Calculated properties

## CuS (P6522)
GGA-PBE results
mass density: 5.03 g/cc
decomposition energy (negative if stable): 130 meV/atom
cohesive energy (E_coh): 3.36 eV/atom
Fermi-level density of states: 0.49 per eV per atom
measured: CuS (P63/mmc): cohesive energy = 3.46 eV per atom (heats of formation); CuS (covellite, P63/mmc): density = 4.68 g/cm³ (specific gravity)

## Pd2InBi2 (P4/mmm)
r²SCAN results
volume per atom: 23.5 Å³/atom

## rhombohedral perovskite CsGeI3
QSGW results
calculated bandgap: 1.71 eV
measured: band gap = 1.53 eV

## La2Pt (Pnma)
r²SCAN results
total magnetic moment per atom: 0.00 μB per atom

## Li2AlCrO4 (P2/c)
constrained RPA (on PBEsol's bands without spin) results
cRPA Hubbard U for the frontier d bands: 4.3 eV
constrained-RPA Hund's rule coupling in the frontier d manifold: 0.47 eV
frontier d-band interaction-to-bandwidth ratio U/W (cRPA): 3.72
energy needed to transfer an electron from one ion to another, normalized by its orbitals' broadening from hopping: 3.81

## FeOCl-type HfNBr
HSE results
formation energy per atom: -1.82 eV/atom

## CuPO4 (C2/c)
vdW-DF3-opt2 results
formation energy per atom: -1.53 eV/atom

## GdScTa2B6 (Pm)
r²SCAN results
volume per atom: 11.7 Å³/atom

## HfTaWB6 (P-6m2)
r²SCAN results
volume per atom: 9.2 Å³/atom

## Rb2CoO3 (Cmcm)
r2SCAN+rVV10 results
calculated smallest direct gap: 1.02 eV

## ZrNi3Au2 (R3m)
r²SCAN results
B_0: 191 GPa

## U3Ir4Ge4 (Immm), temperature: 1200
PET-OMat, by heating in classical dynamics results
temperature of the first symmetry change of the time-averaged structure in molecular dynamics with a universal interatomic potential: 862 K

## Li2BeF4 (Fd-3m)
HSE results
formation energy per atom: -3.21 eV/atom
measured: Li2BeF4 (R-3): formation enthalpy = -543.4 kcal/mol (298 K)

## CaLaFeO4 (P4/nmm)
r2SCAN+U results
calculated smallest direct gap: 2.85 eV

## Fe2OF3 (P-1)
r2SCAN+U results
volume per atom: 11.5 Å³/atom

## Pb3SI3Br (P21/m)
r2SCAN+rVV10 results
volume per atom: 34.8 Å³/atom
measured: volume = 34.20 Å³/atom (293 K, diffraction)

## Fe6Co6Ni4H5 (R3m)
r²SCAN results
formation energy per atom: 0.02 eV/atom

## KPb2AcO6 (Pmn21)
r²SCAN results
formation energy per atom: -1.81 eV/atom

## Y3Rh2Si3 (Cmcm)
r²SCAN results
formation energy per atom: -1.06 eV/atom

## SrTi2O4 (Cmcm)
r2SCAN+U results
mass density: 4.97 g/cc
decomposition energy (negative if stable): 6 meV/atom

## Ho2NiPt7 (P4/mmm)
r²SCAN results
mass density: 17.93 g/cc
decomposition energy (negative if stable): 26 meV/atom
Fermi-level density of states: 0.68 per eV per atom

## MgTi2VPd2 (P4/mmm)
r²SCAN results
volume per atom: 15.6 Å³/atom

## YWC2 (P63/mmc)
r²SCAN results
contribution of carbon p states to the DOS at the Fermi energy: 0.197 per eV per atom of any kind

## Mn3O4 (I41/amd)
r²SCAN results
mass density: 4.88 g/cc
decomposition energy (negative if stable): -61 meV/atom
cohesive energy (E_coh): 5.09 eV/atom
measured: density = 4.84 g/cm³ (hausmannite, given as specific gravity), cohesive energy = 3226.6 kJ/mol (298.15 K, atomisation enthalpy at 298 K)